{"compound": "RbBaH3", "space_group": "P4/nmm", "method": "r2SCAN meta-GGA", "volume per atom [A^3/atom]": 21.8}
{"compound": "ZrOSe", "space_group": "P4/nmm", "method": "r2SCAN meta-GGA", "volume per atom [A^3/atom]": 17.7}
{"compound": "tetragonal BaNi2As2", "space_group": "I4/mmm", "method": "r2SCAN meta-GGA", "volume per atom [A^3/atom]": 20.1}
{"compound": "Ba₂Pt₂Ag", "space_group": "Cmce", "method": "r2SCAN meta-GGA", "volume per atom [A^3/atom]": 26.3}
{"compound": "Ni6Si2B", "space_group": "P-62m", "method": "r2SCAN meta-GGA", "volume per atom [A^3/atom]": 10.0, "lab value": "volume = 10.38 Å³/atom (diffraction)"}
{"compound": "ErAlB₄", "space_group": "Cmmm", "method": "r2SCAN meta-GGA", "volume per atom [A^3/atom]": 10.0}
{"compound": "WOsSiB", "space_group": "Cmcm", "method": "r2SCAN meta-GGA", "volume per atom [A^3/atom]": 11.9}
{"compound": "magnesium boron nitride (Mg₃BN₃)", "space_group": "P6₃/m", "method": "r2SCAN+rVV10", "volume per atom [A^3/atom]": 10.0, "lab value": "Mg3BN3 (P63/mmc): volume = 12.46 Å³/atom (diffraction)"}
{"compound": "ZnGaTeI", "space_group": "P-3m1", "method": "r2SCAN+rVV10", "volume per atom [A^3/atom]": 31.0}
{"compound": "BaCu5S4", "space_group": "Cm", "method": "r2SCAN meta-GGA", "volume per atom [A^3/atom]": 18.9}
{"compound": "copper(I) iodide-V", "method": "r2SCAN+D4", "volume per atom [A^3/atom]": 26.5, "lab value": "CuI (F-43m): volume = 29.08 Å³/atom (diffraction)"}
{"compound": "perovskite gadolinium orthogallate", "method": "r2SCAN meta-GGA", "volume per atom [A^3/atom]": 11.2}
{"compound": "Y₅Si₃", "space_group": "P6₃/mcm", "method": "r2SCAN meta-GGA", "volume per atom [A^3/atom]": 24.8}
{"compound": "Ra2Sc2O5", "space_group": "Pbcm", "system": "no spin", "method": "r2SCAN meta-GGA", "volume per atom [A^3/atom]": 16.9}
{"compound": "PtIn", "space_group": "P2₁3", "method": "r2SCAN meta-GGA", "volume per atom [A^3/atom]": 18.0}
{"compound": "ZrCd2", "space_group": "I4/mmm", "method": "r2SCAN meta-GGA", "volume per atom [A^3/atom]": 21.1}
{"compound": "Ca2PtGe", "space_group": "Amm2", "method": "r2SCAN meta-GGA", "volume per atom [A^3/atom]": 24.8}
{"compound": "K₄Li₂BiSb", "space_group": "Pmma", "method": "HSE06+D3", "volume per atom [A^3/atom]": 31.7}
{"compound": "B₄O₅S", "space_group": "P1", "method": "r2SCAN+rVV10", "volume per atom [A^3/atom]": 12.7}
{"compound": "thortveitite-type indium germanate", "space_group": "C2/m", "method": "r2SCAN meta-GGA", "volume per atom [A^3/atom]": 13.0, "lab value": "volume = 12.73 Å³/atom (300 K, diffraction)"}
{"compound": "PbGeP2S6", "space_group": "P21", "method": "HSE06+D3", "volume per atom [A^3/atom]": 21.8}
{"compound": "PdGa", "space_group": "Pm-3m", "method": "r2SCAN meta-GGA", "volume per atom [A^3/atom]": 14.6, "lab value": "PdGa (P213): volume = 14.68 Å³/atom (295 K, diffraction)"}
{"compound": "KSb(BO₃)₂", "space_group": "R-3", "method": "r2SCAN meta-GGA", "volume per atom [A^3/atom]": 12.6, "lab value": "KSb(BO3)2 (Cc): volume = 12.15 Å³/atom (293 K, diffraction)"}
{"compound": "2H-SnS2", "space_group": "P-3m1", "method": "rev-vdW-DF2", "volume per atom [A^3/atom]": 23.1}
{"compound": "LiSiBS₄", "space_group": "I-4", "method": "r2SCAN meta-GGA", "volume per atom [A^3/atom]": 17.9}
{"compound": "Pt3Al", "space_group": "P4/mbm", "method": "r2SCAN meta-GGA", "volume per atom [A^3/atom]": 14.8}
{"compound": "Ag2MoO4", "space_group": "Fd-3m", "method": "r2SCAN meta-GGA", "volume per atom [A^3/atom]": 14.4, "lab value": "volume = 14.45 Å³/atom (298 K, diffraction)"}
{"compound": "KZrS₂", "space_group": "R-3m", "method": "DFT (PBE)", "volume per atom [A^3/atom]": 22.7}
{"compound": "CoIrBe₂", "space_group": "Fm-3m", "method": "r2SCAN meta-GGA", "volume per atom [A^3/atom]": 9.9}
{"compound": "bismuth selenoiodide (BiSeI)", "space_group": "P3m1", "method": "r2SCAN+rVV10", "volume per atom [A^3/atom]": 34.7, "lab value": "BiSeI (Pnma): volume = 32.34 Å³/atom (293 K, diffraction)"}
{"compound": "Y₃ThP₄", "space_group": "Cmmm", "method": "r2SCAN meta-GGA", "volume per atom [A^3/atom]": 23.6}
{"compound": "La₂Br₃Cl₃", "space_group": "P-6", "method": "r2SCAN+D3", "volume per atom [A^3/atom]": 28.5}